DFT results

| Formula | Symmetry | Case | Method | Remark | Result | experimental value |
|---|---|---|---|---|---|---|
| Ge$_3$V | Pm$\bar{3}$n | Ge-site Si, 1 of 24 replaced | PBE | - | cell length a 5.082 Å; doped-site bond distance d$_{avg}$, averaged over the 14 nearest neighbours 2.924 Å; relative change in volume per atom -0.702 % | - |
| BiSbSe$_2$Te | C2/m | nanosheet, 2-layer | PBE+D3(BJ) | - | electron effective mass m* 0.10 m_e | - |
| hcp Co | P63/mmc | - | PBEsol | - | DOS within ~0.2 eV of E$_F$ 0.887 states/eV per atom; spin polarization near the Fermi level -64.65 %; maximum atom-resolved spin moment 1.639 Bohr magnetons | ordered moment = 1.71 μB (powder, for Co) |
| Ni$_2$P | P31m | neutral vacancy on the Ni sublattice (4-fold site), P-rich limit, 27-atom supercell | PBE | - | ΔE$_f$ 0.13 eV | - |
| Ba$_2$O$_6$SnZr | P4/mmm | O-site P (next to 2 Zr), 1 of 24 replaced | PBEsol | - | total spin moment per cell 1 Bohr magnetons; maximum atom-resolved spin moment 0.302 Bohr magnetons | - |
| Al$_2$As$_2$GaSb | I$\bar{4}$m2 | (100) facet, 4.2 Å slab | RPBE | doubtful: it includes the strain energy of another functional's geometry | surface energy γ 0.42 J/m2 | - |
| wurtzite CdTe | P63mc | (11-20) surface, 11.7 Å film | PBE+D3 | - | conduction band minimum below the vacuum level 3.80 eV | CdTe (zinc blende, F-43m): electron affinity = 4.3 eV |
| Al$_2$Ga$_2$O$_8$Si | C2/m | - | PBEsol | doubtful: it includes the strain energy of another functional's geometry | ΔE$_f$ -2.54 eV/atom | - |
| defect chalcopyrite CdGa$_2$Te$_4$ | I$\bar{4}$ | neutral vacancy on the Ga sublattice (site 2 of 2), 35-atom supercell | r2SCAN | - | total spin moment per cell 1 Bohr magnetons; maximum atom-resolved spin moment 0.129 Bohr magnetons | - |
| 1T-Se$_2$Ti | - | nanosheet, 1-layer | rev-vdW-DF2 | - | energy of cleavage 0.38 J/m2 | - |
| V4Co2Ni2SiGe3 | Fmm2 | - | PBE | doubtful | DOS within ~0.4 eV of E$_F$ 0.715 states/eV per atom; spin polarization near the Fermi level 55.85 % | - |
| Li<sub>4</sub>CuFeCl<sub>8</sub> | No. 12 | - | PBEsol | - | DOS within ~0.4 eV of E$_F$ 0.300 states/eV per atom; spin polarization near the Fermi level -51.91 %; maximum atom-resolved spin moment 3.606 Bohr magnetons | - |
| L12 Co$_3$Nb | Pm$\bar{3}$m | (111) facet, 12.4 Å slab | vdW-DF-cx | - | work function φ 4.62 eV | - |
| HfNbCN | P4/mmm | - | PBE | without LO-TO splitting | highest Γ-point phonon frequency 587 cm^-1 | - |
| CCr$_2$NNb$_2$ | P4mm | (110) facet, 8.6 Å slab | PBEsol | doubtful | surface energy γ 2.16 J/m2 | - |
| zinc-blende GaP | F-43m | (110) surface, 7.7 Å film | PBE | - | conduction band minimum below the vacuum level 4.08 eV | electron affinity = 3.45 eV (single crystal, (110) face, cleaved surface, approximate preliminary value, photoemission) |
| AgInTe2 | R3m | (11-20) surface, 4.4 Å film | revPBE | - | ionization energy 4.44 eV | - |
| CoNiSi$_4$ | P4/mmm | neutral vacancy on the Ni sublattice, (001)-oriented, in-plane biaxial strain of -2%, supercell size 24 atoms | PW91 | - | DOS within ~0.4 eV of E$_F$ 0.241 states/eV per atom | - |
| C$_2$GaNb | P6$_3$mc | (10$\bar{1}$0) facet, 14.9 Å slab | PBE | - | ionization energy 3.47 eV | - |
| NbO$_6$RuSr$_2$ | I4/m | (100) facet, 11.1 Å slab | RPBE | - | work function φ 3.55 eV | - |
| Al$_2$GaLi$_3$O$_6$ | C2/m | - | PBEsol | - | static dielectric constant 12.8 | - |
| Ag$_2$In | R$\bar{3}$m | (11$\bar{2}$0) facet, 7.8 Å slab | PBE | - | work function φ 4.07 eV | - |
| In2Ga2AlSb5 | R3m | (11-20) surface, 6.8 Å film | r2SCAN | - | conduction band minimum below the vacuum level 4.53 eV | - |
| RhPt | R-3m | Ni substituting for Pt, 25% Ni | PBEsol | - | cell length a 2.688 Å; c 13.21 Å; doped-site bond distance d$_{avg}$, averaged over the 12 nearest neighbours 2.691 Å; relative change in volume per atom -3.474 % | - |